* Lu3YN4 in P4/mmm: r2SCAN formation energy -2.03 eV per atom
* Mg4Ni6SiP in R-3m: r2SCAN formation energy -0.47 eV per atom
* RbAgBr3 in C2/m: r2SCAN+rVV10 formation energy -1.04 eV per atom
* MgIrBe in Pnma: PBE formation energy -0.36 eV per atom
* silver orthoborate in R32: r2SCAN+rVV10 formation energy -0.98 eV per atom
* U4BC3 in C2/m: r2SCAN formation energy -0.36 eV per atom
* RbPbCl2F in Amm2: HSE06 formation energy -1.90 eV per atom
* LiYSiO4 in P21/c: r2SCAN formation energy -3.23 eV per atom
* silver sulfide in R-3m: r2SCAN+D4 formation energy -0.06 eV per atom; vs experimental value: Ag2S (α, orthorhombic, P21/c): formation enthalpy -32.6 kJ/mol, or -0.113 eV/atom (298 K)
* K2HgO2 in I4/mmm: PBE formation energy -1.09 eV per atom
* RaMn2As2 in I4/mmm: r2SCAN+rVV10 formation energy -0.95 eV per atom
* Mg2RuH4 in Cmcm: r2SCANh formation energy -0.45 eV per atom
* Eu2AlTaO6 in Fm-3m: PBE formation energy -3.01 eV per atom
* Li2S in Pnma: r2SCANh formation energy -1.48 eV per atom; vs experimental value: Li2S (Fm-3m): formation enthalpy -440 kJ/mol, or -1.52 eV/atom (298 K, thermochemical tables)
* BaLa2O4 in P63/mmc: r2SCAN formation energy -3.40 eV per atom
* ferruccite (sodium tetrafluoroborate): r2SCAN formation energy -3.17 eV per atom; vs experimental value: formation enthalpy -1774 kJ/mol (single crystal, 298 K)
* cesium pentafluoroaluminate in P4/mmm: PBE formation energy -3.22 eV per atom
* CaEu3Ni4 in Pmm2: r2SCAN formation energy -0.09 eV per atom
* Li4ZrTiO6 in P2/c: r2SCAN formation energy -2.90 eV per atom
* TiFeH6 in P63mc: PBE formation energy -0.13 eV per atom
* RbRuBrF5 in Amm2: r2SCAN+rVV10 formation energy -2.10 eV per atom
* MnZnGa in P4/nmm: r2SCAN formation energy -0.05 eV per atom
* RhZrNb2S6 in P6322: r2SCAN formation energy -1.28 eV per atom
* Co4Be11Si3 in P3m1: r2SCAN formation energy -0.18 eV per atom
* Nb4Os7Si6 in Im-3m: PBE formation energy -0.38 eV per atom
* MnV2O5 in Cc: r2SCAN+U formation energy -2.34 eV per atom
* potassium hexafluoroantimonate in P312: HSE06 formation energy -2.66 eV per atom
* GeAsTe in R3m: r2SCAN formation energy 0.07 eV per atom
* HfMn3Rh3Pd in R3m: r2SCAN formation energy -0.65 eV per atom
* AcCrAsF in P4/nmm: r2SCAN formation energy -2.15 eV per atom
* Cs4P2O7 in C2: r2SCAN formation energy -2.40 eV per atom
* Mn5O8 in C2/m: r2SCAN formation energy -2.07 eV per atom